First-principles data

AuK3Li2Te3 [P63/mmc, #194] by GGA-PBE → net moment 0.00 μB/atom
GdCuS2 [P21/c] by r2SCAN+D3 → largest atomic moment 6.97 μB, magnetisation 0.00 T, lead of parallel spins over the best other order -1 meV per magnetic atom
Al2SiCN2 [P3m1] by r2SCAN meta-GGA → volume 10.4 Å³/atom
Nb2O6V [P21/c, #14] by r2SCAN+U → energy of formation -2.88 eV/atom
BiCaIMg [P-3m1, #164] by r2SCAN+rVV10 → theoretical excess of a free layer's least direct gap over its band gap 0.33 eV, depth of a free layer's highest filled level below the vacuum's 5.11 eV, step in the vacuum level across a free layer 0.00 eV, theoretical excess of a free layer's band gap over the crystal's 0.02 eV, net moment of a free layer 0 μB per nm²
GdO4SrV [I4mm, #107] by r2SCAN meta-GGA → volume 12.8 Å³/atom
KCaScF6 [Imma], no spin by r2SCAN meta-GGA → density 2.25 g/cm³, cohesive energy 5.31 eV/atom
CoF8Sn [C2, #5] by r2SCAN+U → volume 12.3 Å³/atom
MnO4V2 [I41/a, #88], u: 7.4, double counting: following, kelvin: 600 by PBEsol+DMFT at 600 K with U = 7.4 eV → magnetic ions' share of the states at the poorer edge of the gap by DMFT, taken as 0 if there is no gap or a wide band sets it 84 %
cobalt(II,III) oxide (Co3O4) [I-4, #82] by PBE0 → band gap by PBE0 3.05 eV
KCuTi2S4 [R-3m], no spin by r2SCAN meta-GGA → density 3.82 g/cm³, cohesive energy 4.54 eV/atom, states at Fermi level 0.702 per eV per atom
EuO6SbSr2 [Fm-3m, #225] by GGA-PBEsol → energy to lift an f electron into the empty bands, in the Hubbard-I limit 8.1 eV
kesterite Cu2GeTe4Zn by r2SCAN+rVV10 → density 6.02 g/cm³, energy above competing phases 11 meV/atom, cohesive energy 3.21 eV/atom; vs observed: Cu2GeTe4Zn (stannite, I-42m): density 6.067 g/cm³ (300 K, X-ray)
Ba3Ti4F18 [R3] by r2SCAN meta-GGA (remark: the magnetic order is undecided) → largest atomic moment 0.71 μB, magnetisation 0.13 T
tantalum dioxybromide (TaO2Br) [Cmcm, #63] by HSE06 hybrid DFT → theoretical band gap 2.81 eV
NbO6Sr2Ta [P4/mcc, #124] by r2SCAN meta-GGA → centre of the filled O p states -6.47 eV
FeLiS3Sc [P6322, #182] by r2SCAN+rVV10 → volume 16.8 Å³/atom
sodium ozonide (NaO3) [Imm2, #44] by GGA-PBEsol → density 2.19 g/cm³
KLuO6Ti2 [R-3, #148] by r2SCAN+U → volume 13.1 Å³/atom
layered lithium chromium oxide [R-3m, #166] by r2SCANh → theoretical least direct gap 4.44 eV, density 4.37 g/cm³
Na2Sr2OTe2 [I4/mmm] by HSE06 hybrid DFT → theoretical least direct gap 2.91 eV
F6KTi2 [P-1, #2] by r2SCAN+U (remark: the magnetic order is undecided) → net moment 0.33 μB/atom
YSeF [I4/mmm] by r2SCAN meta-GGA → volume 25.5 Å³/atom; vs observed: YSeF (Pnma): volume 21.28 Å³/atom (diffraction)
Ga2Th [P6/mmm, #191] by r2SCAN meta-GGA → density 9.27 g/cm³, energy above competing phases 6 meV/atom, cohesive energy 4.61 eV/atom, states at Fermi level 0.19 per eV per atom
Cu3LiSe3 [C2/m, #12] by r2SCAN+rVV10 → energy of formation -0.43 eV/atom
magnesium nitride chloride (Mg2NCl) [P3m1, #156] by r2SCAN meta-GGA → energy of formation -1.37 eV/atom
Sb2SrZn [P4/nmm, #129] by r2SCAN+rVV10 → bulk modulus 45 GPa
Ga2Pd3SbZr3 [P3m1, #156] by r2SCAN meta-GGA → energy of formation -0.77 eV/atom
AgAs2K5 [P63/mmc, #194] by r2SCAN+rVV10 → density 2.77 g/cm³, energy above competing phases 7 meV/atom, cohesive energy 2.21 eV/atom
Hg2O6RhTa [C2/m, #12] by r2SCAN meta-GGA → volume 11.9 Å³/atom
Cl6ScW [Fm-3m, #225] by r2SCAN+rVV10 → volume 29.1 Å³/atom
LiTbTe2 [P3m1, #156] by GGA-PBE (remark: 4f moments left out) → net moment 0.00 μB/atom